Hf2 S1 Se3, 2D form, uniaxial strain ε_xx = -0.8%, x ∥ shortest lattice vector; GGA-PBE; m_e*: 0.34 m0
gallium niobate in No. 12, +1.5% equibiaxial strain in (010); PET-OMat-S (machine-learned potential); mean atomic volume: 13.3 A^3/atom [measured: unstrained GaNbO4 (C2): volume 12.59 Å³/atom (diffraction)]
Ba1 Bi1 Br1 O2 in No. 107, ε_[110] = +1%, uniaxial; WC; calculated direct band gap: 2.231 eV
Ge3 V1 in No. 223, ε_[111] = +0.8%, uniaxial; SCAN (remark: doubtful); strain energy: -0.010 meV atom⁻¹; applied uniaxial stress (σ > 0 for tension): 0.097 GPa